Computed values

Task: estimate the HSE03 result for a Br substitutional on Te (site 6 of 6) in HfMo₃Se₂Te₆ [No. 156] (1/24 substitution).
Answer: electronic density of states near the Fermi level (within about 0.4 eV) 0.169 states/eV per atom

Task: estimate the BEEF-vdW result for a neutral interstitial H atom in SiSn [No. 69] (calculated in a cell of 32 atoms).
Answer: electronic density of states near the Fermi level (within about 0.4 eV) 0.184 states/eV per atom

Task: estimate the r²SCAN-L result for a Hf substitutional on Ti in TiRhAs [No. 62] (1/8 substitution) (remark: doubtful: the average over energy may be far from the value at the Fermi level itself, and can even change the other way).
Answer: electronic density of states near the Fermi level (within about 0.4 eV) 0.445 states/eV per atom

Q: What does HISS give for a Ru substitutional on Cu in NbIrCu₄ [No. 216] (1/16 substitution)?
A: The electronic density of states near the Fermi level (within about 0.4 eV) is 0.260 states/eV per atom.

Q: What does r2SCAN give for NiAl₂ [No. 139]?
A: The electronic density of states near the Fermi level (within about 0.4 eV) is 0.370 states/eV per atom.

Task: estimate the r2SCAN result for FeB [Cmcm].
Answer: electronic density of states near the Fermi level (within about 0.4 eV) 0.489 states/eV per atom, degree of spin polarisation around E_F -48.52 % and max. atomic spin moment m_s 2.026 μ_B
As measured, FeB (Pnma) has an ordered moment of 1.1 μB (for Fe, 4 K, magnetisation).

Task: estimate the SCAN+rVV10 result for Ag substituting for Pd in CePdSb [P63/mmc] (12.5% Ag).
Answer: electronic density of states near the Fermi level (within about 0.4 eV) 0.790 states/eV per atom, degree of spin polarisation around E_F 68.85 %, M_tot per cell 9.097 μ_B and max. atomic spin moment m_s 1.023 μ_B

Task: estimate the optB88-vdW result for a La substitutional on Ba (12-fold site) in Ba₈Sr₆Ir [No. 148] (1/16 substitution).
Answer: electronic density of states near the Fermi level (within about 0.4 eV) 1.141 states/eV per atom